DFT results

IrPd5Si3 (I-4m2) | DFT-PBEsol | lowest Γ-point phonon frequency excluding acoustic modes (imaginary reported as negative): 82.71 cm-1
chalcopyrite copper gallium telluride, -1.5% axial strain in the [100] direction | GLLB-SC | hole effective mass (harmonic mean over directions): 0.154 m0 [lab value: CuGaTe2 (I-42d): hole mass 0.65 m_e (powder, doped, 300 K, density-of-states mass from measured Seebeck and Hall data)]